Computed values

- rhombohedral Ir3 Te8 [R-3, #148]: PBEsol (remark: with most of the surface rearranged) surface energy weighted by Wulff facet area fractions 0.674 J m-2, area fraction of the dominant facet family in the Wulff shape 53 %, flatness of the equilibrium crystal shape 1, Wulff shape elongation 1.33, sphericity of the Wulff shape 0.93, formation energy of a 5 nm nanoparticle -0.135 eV per atom
- rhombohedral C1 Hf4 N3 [R-3m, #166], (01-18) facet: RPBE RPBE ΔE_ads(*H) -0.39 eV, RPBE ΔE_ads(*N) 0.01 eV, ΔE_H* − ΔE_N* (RPBE) -0.395 eV
- BiSiTe3 [P-31m]: HSE06 computed bandgap 1.2 eV; vs experiment: BiSiTe3 (R-3): band gap 0.25 eV (infrared absorption edge)
- weberite cadmium pyroantimonate: r2SCAN compression modulus 172 GPa
- monoclinic Sn2 Te5 [C2/m, #12]: r2SCAN net magnetization 0.0 Bohr magnetons per atom
- orthorhombic Mg2 Pd1 Sr1 [Cmcm, #63], (041) facet: r2SCAN workfunction 3.0 eV
- rhombohedral O9 Sc4 Sr3 [R3, #146]: HSEsol ΔEf -3.5 eV per atom
- rhombohedral In6 O12 W1 [R-3, #148]: r2SCAN lowest antisite pair formation energy 1.62 eV